formula	symmetry	case	method	remark	volume per atom [Å^3/atom]	experiment
cubic FeGa₄	Im3̄m	-	PBE	doubtful	17.2	-
trigonal HgMn₃S₂Te₂	P3m1	-	PET-OMat-S (machine-learned potential)	-	27.8	-
monoclinic O₅TaV	Pm	-	PET-MAD-S 1.6 (machine-learned potential)	-	12.5	O5TaV (Pnma): volume 16.19 Å³/atom (diffraction)
monoclinic ordered TiGe₀.₂₅Si₁.₇₅	C2	uniaxially strained by -1.5% along [001]	PET-OMAD-S (machine-learned potential)	-	13.9	-
trigonal GeSbScSe₅Sn	P3m1	-	rVV10	-	26.2	-
thortveitite-type In2Ge2O7	C2/m	-1.5% uniaxial strain along [001]	PBEsol	-	13.0	unstrained In2Ge2O7 (C2/m): volume 12.73 Å³/atom (300 K, diffraction)
AlGaO3	R-3	-	MACE-MPA-0 (machine-learned potential)	-	9.3	-
hexagonal indium(III) nitride (InN)	P6̄m2	-	GFN1-xTB (tight binding)	-	15.2	InN (P63mc): volume 15.39 Å³/atom (diffraction)
orthorhombic ordered W₀.₅Mo₀.₅	Cmmm	-	PBE	-	16.0	-
orthorhombic ordered AlP₀.₇₅As₀.₂₅	Amm2	uniaxially strained by +1.2% along [010]	r²SCAN	-	21.2	-
tetragonal HfNbO₄	P4̄m2	external pressure of 15 GPa	PBEsol	-	9.9	-
awaruite (FeNi₃)	-	-	EAM (force field)	-	10.4	volume 11.14 Å³/atom (diffraction)
hexagonal ordered Ba₀.₇₅Ca₀.₂₅	P6₃/mmc	-	PBEsol	-	48.2	-
rhombohedral yttrium(III) oxide (Y₂O₃)	R3m	-	PBEsol	-	14.9	Y2O3 (Ia-3): volume 14.89 Å³/atom (diffraction)
hexagonal Ga₃N₈V₃	P6̄	under biaxial strain of -2% in the (0001) plane	PBEsol	-	12.5	-
orthorhombic Ba₂Cl₂O	Cmmm	-	PBEsol	-	27.2	-